| compound | symmetry | system | theory | remark | result | experimental value |
|---|---|---|---|---|---|---|
| NbGeC2 | P3m1 | - | DFT-PBEsol | - | D_calc 6.099 g cm⁻³; mean NN distance 2.016 Å; unit cell dimension a 3.293 Å; c-axis length 21.98 Å; average distance from the Ge site to its 4 nearest neighbors 2.003 Å | - |
| BiScSb₂Se₂Te₄ | - | isolated sheet, uniaxial strain εxx = -1.5%, x ∥ shortest lattice vector | DFT-PBE | - | hole effective mass (harmonic mean over directions) 0.413 mₑ; strain energy 1.361 meV atom⁻¹; in-plane uniaxial stress (+ tensile, − compressive) -0.928 N/m | - |
| GeSiO4 | P21 | -1.2% biaxial strain in the (100) plane | DFT-PBE | doubtful | hole effective mass (harmonic mean over directions) 2.769 mₑ | - |
| ZrS₃ | - | isolated sheet | DFT-PBEsol | - | calculated direct gap Eg,dir 1.082 eV | - |
| WC-type NbN | P-6m2 | - | PET-OMat-S (machine-learned potential) | without LO-TO splitting | top zone-centre optical mode 530 cm⁻¹ | - |
| SnSe | - | isolated sheet | PW91 | - | EA 3.5 eV | - |
| SnZnGe₂O₄ | I4mm | - | hybrid DFT (HSE06) | - | calculated direct gap Eg,dir 1.901 eV | - |
| SnRuSr₂O₆ | P4/mmm | - | DFT-PBE | not the ground state | magnetization M 0.2 μB per atom | - |
| BeGeCTe | I2₁2₁2₁ | under biaxial strain of -1.5% in the (010) plane | PET-MAD-S 1.6 (machine-learned potential) | - | strain energy 3.582 meV atom⁻¹; mean biaxial stress (tension positive) -2.343 GPa | - |
| TaPbO₃ | Pm-3m | - | MACE-MPA-0 (machine-learned potential) | without LO-TO splitting | top zone-centre optical mode 399 cm⁻¹ | - |
| Al2PSb | R3m | at 2 GPa | DFT-PBEsol | - | polycrystalline shear modulus in the Voigt-Reuss-Hill approximation 35.22 GPa; VRH Young's modulus 91.17 GPa; elastic constant C11 126.7 GPa; elastic constant C12 48.69 GPa; elastic constant C13 43.13 GPa | - |
| B1 LaS | - | - | DFT-PBEsol | - | N(E) within ~0.4 eV of EF 0.528 states/eV per atom; ω_max(Γ) of the simulation cell 268.5 cm⁻¹ | - |
| SnSi6Ge7 | R3 | - | DFT-PBEsol | - | hole effective mass (harmonic mean over directions) 0.127 mₑ | - |
| NiAl | C2/m | - | DFT-PBE | - | calculated band gap 0.0 eV | NiAl (CsCl structure, Pm-3m): band gap = 0 eV (metallic, no gap) |
| A-type Lu2O3 | P-3m1 | - | DFT-PBEsol | - | cell volume per atom 13 Å3/atom | Lu2O3 (I213): volume = 14.02 Å³/atom (diffraction) |
| Ti2CdSi | Pmmm | +5.4% shear strain between [010] and [100] | DFT-PBE | - | N(E) within ~0.2 eV of EF 0.906 states/eV per atom; Fermi velocity averaged over the Fermi surface 2.396 10⁵ m/s; strain energy 11.38 meV atom⁻¹; shear stress τ 4.024 GPa | - |
| Sn₂Si₃C₂Ge₃ | R3m | - | SevenNet-l3i5 (machine-learned potential) | doubtful: it relaxed to a cell whose proportions differ from the given one's by over 8%; without LO-TO splitting | top zone-centre optical mode 641 cm⁻¹ | - |
| HfTi7Si7Ge | Pm | at 1.5 GPa | PET-OMat-S (machine-learned potential) | - | cell volume per atom 15 Å3/atom | - |
| VTiHfN₃ | P-3m1 | using the HfTiNbN₃ cell parameters | DFT-PBEsol | - | N(E) within ~0.4 eV of EF 0.582 states/eV per atom | - |
| MnCd₂MgS₄ | Pm | +3.6% shear deformation between [100] and [001] | hybrid DFT (HSE06) | - | magnetization M 0.6 μB per atom | - |
| BiSnFeSr | I4/mmm | - | DFT-PBEsol | - | D_calc 7.419 g cm⁻³; mean NN distance 2.922 Å; unit cell dimension a 4.320 Å; c-axis length 22.61 Å; average distance from the Sn site to its 4 nearest neighbors 3.055 Å | - |
| PbSiGe₂ | P-4m2 | +1% (001) biaxial strain, out-of-plane dimension fixed | rSCAN | - | N(E) within ~0.2 eV of EF 0.055 states/eV per atom | - |
| C | - | isolated sheet, in-plane strain: +3%, biaxial | rSCAN | doubtful | WF 4.6 eV | - |
| WS₃ | P6/mmm | at 2 GPa | DFT-PBEsol | - | relative volume change -2.470 % | - |
| InS | Pnnm | - | DFT-PBE | - | compression modulus 18 GPa | - |
| Ni₂HgP₂O₈ | Fddd | - | PBE+U | - | cell volume per atom 12 Å3/atom | - |
| NiLi₂SiO₄ | Fmm2 | - | PET-OMat-S (machine-learned potential) | doubtful | cell volume per atom 10 Å3/atom | - |
| ZnSnSe₂ | P-6m2 | - | r2SCAN+rVV10 | - | cell volume per atom 30 Å3/atom | - |
| SnNiCuPd | Pmm2 | - | DFT-PBEsol | - | N(E) within ~0.2 eV of EF 0.498 states/eV per atom | - |
| Ti₃WO₈ | C2/m | under biaxial strain of +2% in the (001) plane | hybrid DFT (HSE06) | - | magnetization M 0.2 μB per atom | - |
| HfTi2WN4 | P3m1 | at 4.5 GPa | DFT-PBE | - | cell volume per atom 10 Å3/atom | - |
| Ni₁₂PtCoMn₂ | I4/mmm | - | DFT-PBE | doubtful: it includes the strain energy of another functional's geometry | formation energy 0.0 eV per atom | - |